DFT results

CsLu7Se11 (space group Cmce) was studied in RPBE, where its lattice parameter along the a axis equals 16.338 Å, its b equals 14.147 Å and its lattice constant c equals 19.942 Å. Experiment gives it a = 15.849, b = 13.858, c = 19.509 Å (293 K, diffraction, on the paper's own axes).

corundum-type titanium sesquioxide was studied in DFT (LDA), where its lattice parameter along the a axis equals 4.994 Å and its lattice constant c equals 13.755 Å. As measured, it has a = 5.149, c = 13.642 Å (diffraction).

potassium metaborate (space group R-3c) was studied in HSE06+D3, where its lattice parameter along the a axis equals 12.695 Å and its lattice constant c equals 7.100 Å. In experiments on it, a = 12.76, c = 7.34 Å (diffraction).

zinc-blende beryllium sulphide (space group F-43m) was studied in optB88-vdW, where its lattice parameter along the a axis equals 4.871 Å. In the lab, it shows a = 4.865 Å (sphalerite, 298 K).

Within r2SCAN+D3, hexagonal dipalladium silicide is found to have a lattice parameter along the a axis of 6.446 Å and a lattice constant c of 3.468 Å. In experiments on it, a = 6.493 Å (Fe2P type).

Within r2SCAN+rVV10, V4Ba3O13 (space group C2/c) is found to have a lattice parameter along the a axis of 15.972 Å, a b of 8.837 Å, a lattice constant c of 10.128 Å and a unit cell parameter beta of 113.03 °. In experiments on it, a = 16.107, b = 8.949, c = 10.171 Å (powder XRD, on the paper's own axes).

Nb2K4S11 (space group Pca21) was studied in HSE06+D3, where its lattice parameter along the a axis equals 12.911 Å, its b equals 7.303 Å and its lattice constant c equals 17.576 Å. Measurements on Nb2K4S11 (Pca21) find a = 13.107, b = 7.471, c = 17.966 Å (293 K, diffraction, on the paper's own axes).

Within DFT-r2SCAN, ScCu2 (space group I4/mmm) is found to have a lattice parameter along the a axis of 3.269 Å and a lattice constant c of 8.327 Å.

RuB2-type osmium diboride was studied in optB88-vdW, where its lattice parameter along the a axis equals 2.894 Å, its b equals 4.708 Å and its lattice constant c equals 4.102 Å. Measurements on OsB2 (Pmmn) find a = 4.685, b = 2.873, c = 4.077 Å (orthorhombic, powder XRD, on the paper's own axes).

Within DFT-PBEsol, trieuropium tetrasulfide (space group I-43d) is found to have a lattice parameter along the a axis of 8.400 Å. Experiment gives Eu3S4 (I-43d) a = 8.534 Å (Th3P4 type).

antimony arsenide (space group R3m) was studied in DFT-HSE06, where its lattice parameter along the a axis equals 4.070 Å and its lattice constant c equals 10.815 Å. Experiment gives SbAs (R3m) a = 4.066, c = 10.889 Å (single crystal, 295 K, single-crystal X-ray diffraction).

monoclinic lithium metaborate was studied in LAK, where its lattice parameter along the a axis equals 5.798 Å, its b equals 4.361 Å, its lattice constant c equals 6.438 Å and its unit cell parameter beta equals 114.33 °. Measurements on it find a = 5.853, b = 4.346 Å (monoclinic, infinite BO2 chains, single crystal, P2_1/c setting, single-crystal XRD, on the paper's own axes).

Sr(N3)2 (space group Fddd) was studied in PBE+D3, where its lattice parameter along the a axis equals 6.155 Å, its b equals 11.578 Å and its lattice constant c equals 11.815 Å. In the lab, it shows a = 6.12, b = 11.546, c = 11.826 Å (single crystal, single-crystal X-ray diffraction, on the paper's own axes).

Within optB88-vdW, aluminum oxide hydroxide (space group Pmn21) is found to have a lattice parameter along the a axis of 2.854 Å, a b of 4.253 Å and a lattice constant c of 4.752 Å. When it is measured, a = 2.83 Å (single crystal, 295 K, single-crystal X-ray diffraction, on the paper's own axes).

Within vdW-DF-cx, nickel (space group Fm-3m) is found to have a lattice parameter along the a axis of 3.473 Å. In experiments on it, a = 3.524 Å (powder, standard reference value, from (222) reflection, X-ray diffraction).

Within HSE06+D3, β-sodium ferrite is found to have a lattice parameter along the a axis of 5.639 Å, a b of 7.043 Å and a lattice constant c of 5.330 Å. Experiment gives it a = 5.672, b = 7.136, c = 5.377 Å (diffraction, on the paper's own axes).

KSb5S8 (space group Pc) was studied in AM05, where its lattice parameter along the a axis equals 8.441 Å, its b equals 19.431 Å, its lattice constant c equals 12.227 Å and its unit cell parameter beta equals 132.93 °.

Hf2SnC MAX phase (space group P63/mmc) was studied in SCAN, where its lattice parameter along the a axis equals 3.322 Å and its lattice constant c equals 14.263 Å. In experiments on it, a = 3.3, c = 14.4 Å.

Within revPBE+D3, face-centered cubic aluminium is found to have a lattice parameter along the a axis of 3.949 Å. Experiment gives it a = 4.04 Å.

Within r2SCANh, vanadium aluminium carbide MAX phase is found to have a lattice parameter along the a axis of 2.877 Å and a lattice constant c of 13.060 Å. Experiment gives it a = 2.914, c = 13.19 Å (211 MAX phase).

RuIn3 (space group P42/mnm) was studied in rVV10, where its lattice parameter along the a axis equals 7.145 Å and its lattice constant c equals 7.413 Å. In experiments on it, a = 6.995, c = 7.236 Å (powder X-ray diffraction).

magnetite (ferrosoferric oxide) (space group Fd-3m) was studied in r2SCAN+D3 (remark: D3 may have made this false), where its lattice parameter along the a axis equals 8.334 Å. In experiments on it, a = 8.395 Å (magnetite, polycrystal, synthetic, Bridgman-grown).

Within PBE+D3, LuSi (space group Cmcm) is found to have a lattice parameter along the a axis of 4.100 Å, a b of 10.153 Å and a lattice constant c of 3.717 Å. As measured, it has a = 4.15, c = 3.75 Å (on the paper's own axes).

LiBa4Ga5Se12 (space group P-421c) was studied in optB88-vdW, where its lattice parameter along the a axis equals 13.742 Å and its lattice constant c equals 6.561 Å. In experiments on it, a = 13.591, c = 6.515 Å (93 K, diffraction).

Within OFR2, cubic diamond (carbon) is found to have a lattice parameter along the a axis of 3.574 Å. When C (Fd-3m) is measured, a = 3.56 Å (diamond, 298 K).

rock-salt barium sulphide (space group Fm-3m) was studied in DFT (LDA), where its lattice parameter along the a axis equals 6.273 Å. Experimentally, it has a = 6.39 Å (rock salt).

Within BEEF-vdW, wurtzite zinc(II) sulfide is found to have a lattice parameter along the a axis of 3.863 Å and a lattice constant c of 6.340 Å. Measurements on it find a = 3.84, c = 6.28 Å (wurtzite).

Within DFT-r2SCAN, CsSbSe2 (space group P21/c) is found to have a lattice parameter along the a axis of 7.843 Å, a b of 10.280 Å and a unit cell parameter beta of 102.20 °.

Within r2SCANh, AuCl3 (space group P21/c) is found to have a lattice parameter along the a axis of 6.733 Å, a b of 11.158 Å, a lattice constant c of 6.568 Å and a unit cell parameter beta of 113.90 °. Experiment gives AuCl3 (P21/c) a = 6.57, b = 11.04, c = 6.44 Å (X-ray cell quoted from Acta Cryst. 11, on the paper's own axes).

tetraiodosilane (space group Pa-3) was studied in HSEsol, where its lattice parameter along the a axis equals 12.077 Å. As measured, SiI4 (Pa-3) has a = 12.01 Å (cubic).

Within B3LYP, SrGe2 (space group P-3m1) is found to have a lattice parameter along the a axis of 4.174 Å and a lattice constant c of 5.291 Å. Experimentally, SrGe2 (P-3m1) has a = 4.104, c = 5.165 Å (experimental value quoted from Evers et al.).

Within optB86b-vdW, monticellite (calcium magnesium orthosilicate) (space group Pnma) is found to have a lattice parameter along the a axis of 11.086 Å, a b of 6.379 Å and a lattice constant c of 4.840 Å. When it is measured, a = 11.105, b = 6.381, c = 4.821 Å (diffraction, on the paper's own axes).